| compound | space group | system | theory | remark | calculated band gap Eg [eV] | measured |
|---|---|---|---|---|---|---|
| SnCdSeTe | R3m | - | rev-vdW-DF2 | - | 0.00 | - |
| Mg2HfGeO6 | R3 | - | DFT (r2SCAN) | - | 4.98 | - |
| W3Mo5N8 | P-3m1 | -3% uniaxial strain along [1-100], other dimensions held | DFT-PBEsol | - | 0.00 | - |
| La5YO9 | P3m1 | - | PBE0@PBE | - | 6.54 | - |
| TiVSi4 | F222 | external pressure of 6 GPa | DFT-PBE | - | 0.00 | - |
| ordered Sn0.5Ge1.5SiN4 | Pm | - | DFT-PBE | - | 2.02 | - |
| ordered Cd0.5Zn0.5Te | P3m1 | external pressure of 1.5 GPa | LAK | - | 1.66 | - |
| ordered LiTa0.5Nb0.5O3 | R3 | uniaxial [0001] strain of +3.6% | HSE06@PBE | - | 5.40 | - |
| stannite Cu2CdGeSe4 | I-42m | -1.5% biaxial strain in the (110) plane | DFT-PBE | - | 0.00 | unstrained Cu2CdGeSe4 (I-42m): band gap 1.14 eV (powder, external quantum efficiency edge) |
| Sc5GaN6 | C2/m | constrained to the Sc5InN6 lattice | DFT-PBE | - | 0.38 | - |
| CdHgZnS3 | P3m1 | strained +2.25% in shear between [1-100] and [11-20] | HSE06@PBE | - | 1.47 | - |
| O3-NaCoO2 | R-3m | - | DFT (r2SCAN) | - | 1.74 | - |
| Ru3Cu2NiAl6 | Cmmm | -3.6% uniaxial strain along [010] | DFT (r2SCAN) | - | 0.00 | - |
| h-BN | P6_3/mmc | - | PW91 | - | 3.52 | band gap 6.4 eV (hexagonal, approximate) |
| wurtzite AlAs | P63mc | -3% biaxial strain in the (0001) plane | GLLB-SC | - | 2.55 | unstrained AlAs (F-43m): band gap 2.16 eV (approximate) |
| ordered Hf0.75Ti0.25O2 | P-43m | - | GW (G0W0@PBE) | - | 5.49 | - |
| Ba2ScSbO6 | P4/mmm | - | DFT-PBEsol | - | 0.67 | Ba2ScSbO6 (Fm-3m): band gap 4.2 eV (powder, diffuse reflectance) |
| YScAl2O6 | P-3m1 | - | DFT-PBE | - | 3.84 | - |
| B20 RuGe | - | external pressure of 4 GPa | DFT (r2SCAN) | - | 0.19 | RuGe (B20 cubic, P213) at ambient pressure: band gap 0.15 eV (ceramic, electrical resistivity) |
| Pb2ZrTiO6 | I4mm | - | PW91 | - | 2.28 | - |
| LaAgSeTe | R3m | - | PBE+D3(BJ) | doubtful: the cell's symmetry or starting geometry may have kept it from a lower structure | 1.56 | - |
| Te3O4 | Pmmm | - | hybrid DFT (HSE06) | - | 0.32 | - |
| ordered MoSSe0.5Te0.5 | P3m1 | (0001) plane strained biaxially by +1%, remaining dimensions unchanged | GW (G0W0@PBEsol) | doubtful: the step to a band edge, which was taken from another method's bands, may not hold here | 0.65 | - |
| ordered FeS0.5Se0.5 | - | 2D slab | PBE0 | - | 0.00 | - |